Computed values

MgRuSb (space group F-43m); DFT-r2SCAN; mass density: 6.90 g/cm³; decomposition energy (negative if stable): 201 meV atom⁻¹; E_coh per atom: 3.68 eV atom⁻¹; Fermi-level density of states: 0.61 per eV per atom
Na5Ca2Al(PO4)4 (space group Cc); DFT-r2SCAN; largest d33 over all crystal orientations: 7.1 pC/N; highest longitudinal piezoelectric stress constant: 0.39 C/m²; maximum effective transverse piezoelectric coefficient e31,f: 0.56 C/m²; piezoelectric voltage coefficient g33 along the direction of its maximum: 94.4 mV m/N; maximum piezoelectric energy-harvesting FOM (e31,f)²/(ε_0ε_r): 4.5 GPa; hydrostatic piezoelectric charge coefficient: 4.3 pC/N
PtZnSn (space group No. 62); r2SCAN+rVV10, from the optical spectrum; plasma frequency of the Drude term: 5.98 eV
Hg2SbF7 (space group No. 63); DFT-HSE06; computed band gap Eg: 3.8 eV
LiHgCd2 (space group No. 63); PBEsol, quasi-harmonic to first order; PBEsol coefficient of linear thermal expansion (CLTE) at 300 K, averaged over the three axes: 29.9 ×10⁻⁶ K⁻¹; average Grüneisen parameter at 300 K (PBEsol): 2.21
Ca2MgAg3 (space group No. 166); phonons alone in PBEsol, at 300 K; electron mean free path at 300 K: 14.1 nm
HfRh2Zn (space group No. 225); DFT-r2SCAN; mean atomic volume: 15 Å3/atom
arsenopyrite-type FeSbS; DFT-r2SCAN; mean atomic volume: 16 Å3/atom [measured: volume 16.59 Å³/atom (diffraction)]
B2SO6 (space group Ibam), temperature: 300; PET-OMAD, anharmonic (SCPH), on a structure that the potential relaxed and DFT didn't; lowest static phonon frequency in the supercell at 300 K (SCPH, machine-learned potential): 52 cm^-1; lowest static phonon frequency among unit-cell-doubling modes at 300 K from SCPH using a machine-learning interatomic potential: 82 cm^-1; degree of anharmonicity σ at 300 K from SCPH with a machine-learning potential: 0.23; vibrational contribution to the free energy at 300 K by SCPH with a machine-learned force field (MLFF): 100.7 meV atom⁻¹; onset temperature of phonon stability (SCPH, ML potential): 0.0 K
RbTaPdAs2 (space group No. 156); r2SCAN+rVV10; net magnetic moment μ: 0.0 μB/atom
LaRhSe (space group F-43m); r2SCAN+rVV10; mass density: 7.80 g/cm³; decomposition energy (negative if stable): 278 meV atom⁻¹; E_coh per atom: 5.52 eV atom⁻¹
Hf4AsSe3 (space group No. 187); DFT-PBEsol; computed band gap Eg: 0.0 eV
CsBaLaF6 (space group No. 107); DFT-r2SCAN; high-frequency dielectric constant ε∞: 2.32; frequency of the lowest-lying optical mode: 53 cm^-1; highest phonon frequency: 375 cm^-1
CsZn4P3 (space group P4/mmm); DFT-r2SCAN; mean atomic volume: 21 Å3/atom [measured: volume 21.56 Å³/atom (200 K, diffraction)]
In5Te6Cl3 (space group No. 6); r2SCAN+rVV10; enthalpy of formation: -0.7 eV atom⁻¹
Cs3Li2GeAs3 (space group R32); r2SCAN+rVV10; mean atomic volume: 31 Å3/atom